| formula | space group | case | lab value | theory | remark | WF [eV] |
|---|---|---|---|---|---|---|
| Bi2Te3-type In2Te3 | R-3m | sheet, 2 layers | - | LDA | - | 5.45 |
| (101)-oriented CuAl2-type NiTa2 surface | - | 7.7 Å thin film | - | PBE | - | 4.29 |
| FeCoPtNi | P4mm | (110) surface, 7.3 Å film | - | r2SCAN | - | 4.86 |
| (010)-oriented InPt4Sb surface | C2/m, no. 12 | 4.0 Å thin film | - | PBEsol | - | 4.88 |
| (110)-oriented NiVSi surface | F-43m, no. 216 | 5.8 Å thin film | - | r2SCAN | doubtful | 4.52 |
| (010)-oriented In8CuAu surface | C222, no. 21 | 6.0 Å thin film | - | PBE | - | 4.06 |
| PtNiAl2 | Pmn21 | (100) surface, 4.1 Å film | - | PBE | - | 4.69 |
| (11-20)-oriented NbSc surface | P-6m2, no. 187 | 7.7 Å thin film | - | PBEsol+SOC | - | 3.19 |
| (111)-oriented fluorite-type CoSi2 surface | - | 6.1 Å thin film | CoSi2 (Fm-3m): work function 4.77 eV (photoemission in ultrahigh vacuum) | vdW-DF-cx | - | 5.27 |
| (010)-oriented ZrHfSi2 surface | Pmc21, no. 26 | 10.6 Å thin film | - | PBE | - | 3.87 |
| (111)-oriented CdH2 surface | Fm-3m, no. 225 | 11.7 Å thin film | - | HSE06 | doubtful: the cells may differ in a second way, such as a distortion that only some of them made, so their differences needn't come from the stated change | 3.77 |
| ZrTiN2 | R-3m | (10-10) surface, 3.6 Å film | - | LDA | - | 3.28 |
| (001)-oriented Cr2MoSi6 surface | C222, no. 21 | 6.4 Å thin film | - | PBE | doubtful | 4.35 |
| Janus PtSSe | - | 2D sheet, 3-layer | - | LDA | doubtful | 5.81 |
| Sn | P63/mmc | (0001) surface, 23.0 Å film, hydrogen-capped | - | PBE | - | 4.62 |
| MnSe | - | (001) film, about 8 Å thick, with Fe for the outermost Mn | - | PBEsol | - | 4.46 |
| (0001)-oriented 4H hexagonal Ag surface | - | 16.9 Å thin film | Ag (Fm-3m): work function 4.6 eV (approximate) | PBE | - | 4.40 |
| CoFe2 | - | (010)-oriented film, ~8 Å thick ({110} of the parent cubic lattice), outermost Fe replaced by Ru | - | r2SCAN | doubtful | 4.81 |
| (001)-oriented alpha-WSi2 surface | - | 11.7 Å thin film | WSi2 (I4/mmm): work function 4.7 eV (approximate mid-value of reported values) | PBE | - | 4.51 |
| (100)-oriented SnCu2Au surface | Ama2, no. 40 | 6.7 Å thin film | - | PBE | - | 4.51 |
| (010)-oriented Al2CuAg surface | Cm, no. 8 | 5.9 Å thin film | - | PBE | - | 4.09 |
| (110)-oriented Sn4Ni3 surface | C2/m, no. 12 | 3.9 Å thin film | - | PBE | - | 4.34 |
| (010)-oriented NbTiZrN3 surface | Imm2, no. 44 | 6.6 Å thin film | - | PBEsol | - | 2.73 |
| (100)-oriented Mg2Li3 surface | C2/m, no. 12 | 14.4 Å thin film | - | PBE | - | 3.64 |
| (110)-oriented PbFeRu2 surface | Fm-3m, no. 225 | 8.8 Å thin film | - | r2SCAN | doubtful | 4.33 |
| Mo2SeTe3 | Pm, no. 6 | 2D sheet, 2-layer | - | PBE+D3(BJ) | doubtful | 4.40 |
| (0001)-oriented trigonal Te surface | P3121, no. 152 | 9.9 Å thin film | Te (P3121): work function 4.7 eV (polycrystal, preferred literature value) | PBEsol | - | 4.39 |
| (11-20)-oriented NbTaC2 surface | P-6m2, no. 187 | 7.4 Å thin film | - | PBE | - | 4.10 |
| (010)-oriented Pb3Se2Te surface | C2/c, no. 15 | 6.6 Å thin film | - | r2SCAN | - | 4.54 |
| TiAl2 | Cmmm | (010) surface, 12.2 Å film | - | PBE | - | 4.25 |
| WSeTe | - | W-site Nb (Nb_W) in a sheet, 1 out of 12 | - | r2SCAN | doubtful | 5.14 |
| PtTe2 | - | In substituting for Pt in a sheet, 25% In | - | PBE | - | 4.81 |